First-principles data

## In7N2P4As in R3m, rhombohedral, -1.5% uniaxial strain along [11-20]
HISS results
average volume per atom: 22.3 Å^3/atom

## TiRh2 in Cmmm
r²SCAN results
remark: without LO-TO splitting
maximum zone-center phonon frequency (no LO-TO splitting): 277 1/cm

## CaMg5Sb4 in P-3m1, trigonal
HSE results
calculated bandgap: 0.79 eV

## W2Mo4RuRh in Pmmm
r²SCAN results
average volume per atom: 15.3 Å^3/atom

## Rb2CdF2Cl2 in I4/mmm, tetragonal, at 1.5 GPa
GGA-PBEsol results
remark: without LO-TO splitting
maximum zone-center phonon frequency (no LO-TO splitting): 346 1/cm

## Cd2Zn3S2Te3 in R3m
r2SCAN+SOC results
average volume per atom: 27.3 Å^3/atom

## CaPbSSe in R3m, rhombohedral
PET-OMAD-S (machine-learned potential) results
lowest zone-centre optic mode frequency (negative when imaginary): 64.79 1/cm
direction-averaged lattice contribution to the thermal conductivity at 300 K: 1.678 W/mK
lattice thermal conductivity perpendicular to the c axis at 300 K: 1.621 W/mK
κL,c(300 K): 1.792 W/mK
orientation-averaged phonon thermal conductivity at 300 K for isotopically pure material: 1.684 W/mK

## BeCdO2 in I-42d, tetragonal
GGA-PBEsol results
calculated bandgap: 1.41 eV

## KNa2Sb in Fm-3m, cubic
HSE results
calculated bandgap: 1.39 eV
measured: band gap = 1.0 eV

## Cs2PtCl2Br2 in Pmm2, orthorhombic
PET-OMAD-S (machine-learned potential) results
Hill shear modulus: 6.17 GPa
VRH Young's modulus: 15.35 GPa
VRH Poisson's ratio: 0.245
polycrystalline longitudinal sound velocity: 2.057 km/s
polycrystalline transverse sound velocity: 1.195 km/s
elastic-constant Debye temperature TD: 117.4 K

## lead(IV) sulfide (PbS2) in P4_2/mnm, tetragonal
r2SCAN+SOC results
average volume per atom: 26.7 Å^3/atom

## Ba5Ta4O15 in P-3m1, trigonal, +1% biaxial strain in the (0001) plane
GGA-PBEsol results
average volume per atom: 14.3 Å^3/atom
measured: unstrained Ba5Ta4O15 (P-3m1): volume = 14.23 Å³/atom (diffraction)